Calculated properties

| compound | space group | lab value | functional | average volume per atom [Å³/atom] |
|---|---|---|---|---|
| orthorhombic IrCdIn intermetallic | Pmmm, no. 47 | - | r²SCAN | 21 |
| orthorhombic Ca2Pd3 intermetallic | Cmce, no. 64 | - | r²SCAN | 21 |
| triclinic Cu2Se2SnTe2Zn | P1, no. 1 | - | r2SCAN+rVV10 | 25 |
| tetragonal potassium zinc phosphide (KZn4P3) | P4/mmm, no. 123 | KZn4P3 (R-3m): volume = 20.19 Å³/atom (200 K, diffraction) | r²SCAN | 20 |
| monoclinic CFe2Ge2Zr2 | C2/m, no. 12 | - | r²SCAN | 15 |
| triclinic strontium copper niobium oxide (Sr7Cu16NbO24) | P1, no. 1 | - | r2SCAN+U | 13 |
| triclinic SeTe | P1, no. 1 | - | r2SCAN+rVV10 | 30 |
| orthorhombic ScRh3Ga2 intermetallic | Cmmm, no. 65 | - | r²SCAN | 14 |
| tetragonal AgAu5Al intermetallic | P4/mmm, no. 123 | - | r²SCAN | 18 |
| monoclinic Al3BN4 | Cm, no. 8 | - | HSE06 | 9 |
| hexagonal PtTl intermetallic | P6/mmm, no. 191 | - | r2SCAN+rVV10 | 22 |
| Hf4TiN4 | I4/m | - | r²SCAN | 12 |
| orthorhombic strontium copper indium nitride (Sr8Cu3In4N5) | Immm, no. 71 | volume = 22.43 Å³/atom (diffraction) | r²SCAN | 22 |
| rhombohedral O12Sc6Se | R-3, no. 148 | - | r²SCAN | 11 |
| tetragonal BCdGaO4 | I-4, no. 82 | - | r²SCAN | 12 |
| monoclinic copper cadmium zinc oxide (CuCd24Zn7O32) | Cm, no. 8 | - | r²SCAN | 15 |